Simulation summary

| Formula | Symmetry | System | Theory | Remark | Result | experiment |
|---|---|---|---|---|---|---|
| Al₄Pt₃Sr₂Ge | P4̄m2 | - | r²SCAN | - | lattice constant a 4.371 Å; lattice constant c 10.46 Å | - |
| NiAs-type MgTe | - | Sr_Mg, 1 in 24 | r²SCAN | - | lattice constant a 4.225 Å; lattice constant c 6.929 Å; mean distance from the doped site to its 6 nearest neighbours 3.166 Å; change in volume per atom 2.008 % | - |
| Pd5Au2Zn2 | C2/m | - | r²SCAN | - | lattice constant a 11.98 Å; lattice constant b 4.014 Å; lattice constant c 6.006 Å | - |
| monoclinic InVO4 | C2/m | Nb substituting for In (site 2 of 2), 1 in 4 | r²SCAN | - | lattice constant a 10.27 Å; lattice constant b 9.460 Å; lattice constant c 7.051 Å; mean distance from the doped site to its 6 nearest neighbours 2.040 Å; change in volume per atom -0.892 % | - |
| Heusler GaMnCo₂ | - | Ni_Ga, 25% Ni | PBEsol | - | lattice constant a 5.619 Å; mean distance from the doped site to its 8 nearest neighbours 2.402 Å; change in volume per atom -0.744 % | - |
| Rh | - | Ir_Rh, 1 in 27 | r²SCAN | - | lattice constant a 3.806 Å; mean distance from the doped site to its 12 nearest neighbours 2.686 Å; change in volume per atom 0.138 % | - |
| NiSiP₂ | P3m1 | Sn_Si, 11.1% Sn | r²SCAN | - | lattice constant a 3.497 Å; lattice constant c 6.420 Å; mean distance from the doped site to its 4 nearest neighbours 2.500 Å; change in volume per atom 1.875 % | - |
| Ti₂Ta₅C₇ | R3̄m | Zr_Ti, 25% Zr | r²SCAN | - | lattice constant a 3.151 Å; lattice constant c 53.96 Å; mean distance from the doped site to its 6 nearest neighbours 2.306 Å; change in volume per atom 1.741 % | - |
| chalcopyrite InCuSe₂ | - | - | r²SCAN | - | lattice constant a 5.809 Å; lattice constant c 11.66 Å | a = 5.785, c = 11.57 Å (chalcopyrite, 298 K) |
| In3P2As | I-4m2 | - | r²SCAN | - | lattice constant a 4.224 Å; lattice constant c 17.92 Å; density 5.001 g/cm³; mean distance to the nearest neighbour 2.577 Å; mean distance from As to its 4 nearest neighbours 2.624 Å | - |
| Ti2PtNiSi2 | R3m | - | r²SCAN | - | lattice constant a 4.037 Å; lattice constant c 19.82 Å | - |
| beta-MnB₄O₇ | - | - | r²SCAN | - | lattice constant a 10.89 Å; lattice constant b 6.643 Å; lattice constant c 5.195 Å | - |
| CdLiRbS₂ | I4̄m2 | Pd_Li, 1 in 5 | r²SCAN | - | lattice constant a 4.181 Å; lattice constant c 14.03 Å; mean distance from the doped site to its 4 nearest neighbours 2.643 Å; change in volume per atom 0.543 % | - |
| angelellite (Fe4As2O11) | P-1 | - | HSE06 | not the ground state | lattice constant a 5.068 Å; lattice constant b 6.497 Å; lattice constant c 6.648 Å | a = 6.461, b = 6.594, c = 5.036 Å (X-ray diffraction, on the paper's own axes) |
| SnZr₄PN₂ | P6̄m2 | - | r²SCAN | - | lattice constant a 3.374 Å; lattice constant c 13.23 Å; density 6.910 g/cm³; mean distance to the nearest neighbour 2.438 Å; shortest distance between two atoms 2.292 Å | - |
| TlSe-type InGaTe2 | I4/mcm | - | r²SCAN | - | lattice constant a 8.544 Å; lattice constant c 6.785 Å | - |
| W₂HfO₈ | P3̄m1 | - | HSE06+D3 | - | lattice constant a 5.845 Å; lattice constant c 6.198 Å; density 6.105 g/cm³; mean distance to the nearest neighbour 1.790 Å; mean spacing of the layers 6.198 Å | - |
| SnTi₄SiN₂ | P6̄m2 | P_N, 1 in 8 | r²SCAN | - | lattice constant a 3.114 Å; lattice constant c 13.13 Å; mean distance from the doped site to its 6 nearest neighbours 2.293 Å; change in volume per atom 3.802 % | - |
| SrCuO2 | Cmcm | Br substituting for O (3-fold site), 1 in 16 | r²SCAN | - | lattice constant a 3.623 Å; lattice constant b 16.26 Å; lattice constant c 4.108 Å; mean distance from the doped site to its 3 nearest neighbours 2.230 Å; change in volume per atom 6.169 % | - |
| Pb₂STe | P1 | P_S (site 2 of 3), 1 in 6 | PBEsol | - | lattice constant a 4.322 Å; lattice constant b 7.518 Å; lattice constant c 11.58 Å; mean distance from the doped site to its 6 nearest neighbours 2.917 Å; change in volume per atom -1.161 % | - |
| SrAuZnSi2 | I-4m2 | - | r²SCAN | - | lattice constant a 4.314 Å; lattice constant c 10.35 Å; density 7.003 g/cm³; mean distance to the nearest neighbour 2.636 Å; shortest distance between two atoms 2.383 Å | - |
| HfGeO₄ | C2/c | Ta_Hf, 1 in 4 | r²SCAN | - | lattice constant a 6.856 Å; lattice constant b 10.39 Å; lattice constant c 4.849 Å; mean distance from the doped site to its 8 nearest neighbours 2.167 Å; change in volume per atom -0.607 % | - |
| InSe | Cmcm | - | r2SCAN+D3(BJ) | - | lattice constant a 4.023 Å; lattice constant b 6.964 Å; lattice constant c 16.95 Å; density 5.421 g/cm³; mean distance to the nearest neighbour 2.644 Å; mean distance from In to its 4 nearest neighbours 2.680 Å | InSe (phase not stated): density = 5.55 g/cm³ |
| AlCu₄Co₃ | P3m1 | Pt_Co (site 2 of 3), 8.33% Pt | PBEsol | - | lattice constant a 2.552 Å; lattice constant c 16.45 Å; mean distance from the doped site to its 12 nearest neighbours 2.545 Å; change in volume per atom 1.661 % | - |
| RuLaSbO₆ | P312 | - | HSE06 | - | lattice constant a 5.251 Å; lattice constant c 5.181 Å; density 6.143 g/cm³; mean distance to the nearest neighbour 2.037 Å; shortest distance between two atoms 1.983 Å | - |
| GaSb | P42/mnm | - | r²SCAN | - | lattice constant a 7.495 Å; lattice constant c 4.341 Å; density 5.216 g/cm³; mean distance to the nearest neighbour 2.642 Å; shortest distance between two atoms 2.642 Å | GaSb (F-43m): density = 5.619 g/cm³ (single crystal, 293 K) |
| Zr₆S₃Se₈Cl | - | two-dimensional structure, middle pair | PBEsol | - | lattice constant a 12.77 Å; lattice constant b 22.10 Å; height between the outermost atoms 3.299 Å; shortest distance between the two Cl atoms 6.367 Å | - |
| monoclinic WO₃ | P2₁/c | In_W (site 2 of 2), 1 in 8 | PBEsol | - | lattice constant a 7.786 Å; lattice constant b 7.690 Å; lattice constant c 10.96 Å; change in volume per atom 5.145 % | - |
| Zn₂Cd₂S₃Se | Amm2 | I_S (site 2 of 2), 1 in 12 | r²SCAN | - | lattice constant a 4.033 Å; lattice constant b 8.156 Å; lattice constant c 11.69 Å; mean distance from the doped site to its 4 nearest neighbours 2.900 Å; change in volume per atom 4.000 % | - |
| InAu₂La | P6₃/mmc | - | r²SCAN | - | lattice constant a 4.850 Å; lattice constant c 9.371 Å; density 11.27 g/cm³; mean distance to the nearest neighbour 2.988 Å; shortest distance between two atoms 2.927 Å | - |
| ZnMn₃C₂ | P6₃/mmc | - | r²SCAN | - | lattice constant a 2.892 Å; lattice constant c 17.35 Å | - |
| CuFeNb₃ | Fmmm | - | r²SCAN | - | lattice constant a 5.270 Å; lattice constant b 8.503 Å; lattice constant c 14.20 Å; density 8.313 g/cm³; mean distance to the nearest neighbour 2.455 Å; mean distance from Cu to its nearest neighbour 2.209 Å | - |